Computed values

compound; space group; case; method; remark; volume per atom [Å^3/atom]; measured
MgNOY; Pmc21, no. 26; -; vdW-DF3-opt2; -; 14.4; -
Au2Cl6SnSr; R-3, no. 148; -; rev-vdW-DF2; -; 29.0; -
Bi2O2Te; Fmmm, no. 69; -; rMS-RPBEl; -; 20.5; -
Au2AsPSe8; P1; -; PET-OMat-S+D3(BJ) (machine-learned potential); -; 27.0; -
Rh4W; I4/mmm, no. 139; -; GGA-PBEsol; -; 13.9; -
CaF2MgS; P4mm, no. 99; -; AM05; -; 16.2; -
N4Nb2RuTi; Pmm2, no. 25; -; mBEEF; -; 10.7; -
CdO; I4/m, no. 87; -; GGA-PBEsol; -; 19.1; CdO (Fm-3m): volume 12.95 Å³/atom (diffraction)
Al2GaN4Y; Pm, no. 6; -; HSE; -; 12.4; -
B2La2N2NiRh; P-4m2, no. 115; -; LDA; -; 12.9; -
Al2AuPdTa2; C2/m, no. 12; -; GGA-PBEsol; -; 15.6; -
TeSbI; P21/m; -; r2SCAN+D4+SOC; -; 37.7; TeSbI (C2/m): volume 34.63 Å³/atom (diffraction)
GaInN2; P3m1, no. 156; at 1.5 GPa; r²SCAN; -; 13.4; -
CaGe2PtZn; I-4m2, no. 119; -; GGA-PBEsol; -; 18.3; -
Bi3Ga3InP; Amm2, no. 38; -; r²SCAN; -; 30.4; -
Hf2InN; R3m, no. 160; -; GGA-PBEsol; -; 16.4; -
MgSe2Te2Zn3; P3m1, no. 156; at 4 GPa; PET-OMat-S+D3(BJ) (machine-learned potential); -; 24.7; -
kesterite-type Cu2S4SnZn; -; +1% strain applied along the [001] axis; HSE; -; 20.3; unstrained Cu2S4SnZn (I-4): volume 20.02 Å³/atom (293 K, diffraction)
Al2FeRh; P4/mmm, no. 123; -; r²SCAN; -; 12.3; -
CaN2Ta; R-3m, no. 166; -; GGA-PBEsol; -; 11.8; -
MgNi2Pd3; P-3m1, no. 164; -; EAM (force field); -; 15.0; -
YInSe3; P21/m; -; r²SCAN; -; 31.0; -
Al2As2GaSb; Imm2, no. 44; (010) plane strained biaxially by +1.2%; LDA; -; 24.5; -
Al7AuLa2; P-4m2, no. 115; -; MACE-MPA-0 (machine-learned potential); -; 20.8; -
CaTe; P63/mmc; -; r2SCAN-L; -; 32.3; CaTe (Fm-3m): volume 31.93 Å³/atom (diffraction)
Mg2Ta2Ti; I4/mmm, no. 139; -; HSE; -; 18.9; -
AuWZr2; Fm-3m, no. 225; -; EAM (force field); -; 20.6; -
Bi2NaO6Sc; R3, no. 146; -; SevenNet-0 (machine-learned potential); -; 14.5; -
CoCu2In2Ni3; Fmmm, no. 69; -; r2SCAN+rVV10; -; 12.9; -
MgNSY; P4/mmm, no. 123; -; LDA; -; 15.6; -
NbNi2TiZn2; P-3m1, no. 164; -2% strain applied along the [1-100] axis; PET-OMat-S (machine-learned potential); -; 13.7; -
CoF6Mo; R-3, no. 148; -; r²SCAN; not the ground state; 13.3; -